## YAuZn4 (P6/mmm)
PBE results
volume: 17.8 Å³ per atom

## lonsdaleite-type Sn
PBEsol results
volume: 34.6 Å³ per atom
experimental value: Sn (I41/amd): volume 27.05 Å³/atom (diffraction)

## Si3Ge5 (P-43m)
GFN1-xTB (tight binding) results
volume: 23.4 Å³ per atom

## LaNbO4 (P2/c)
r2SCAN results
volume: 13.8 Å³ per atom
experimental value: LaNbO4 (C2/c): volume 13.85 Å³/atom (diffraction)

## Ga3As2Sb (P3m1)
PBEsol results
volume: 24.9 Å³ per atom

## Hf3Ti3NiAl2 (Amm2)
PBEsol results
volume: 17.5 Å³ per atom

## B2PN (P-4m2)
PBE results
volume: 8.8 Å³ per atom

## In2Ga3As5 (C2)
PET-OMat-S (machine-learned potential) results
volume: 26.0 Å³ per atom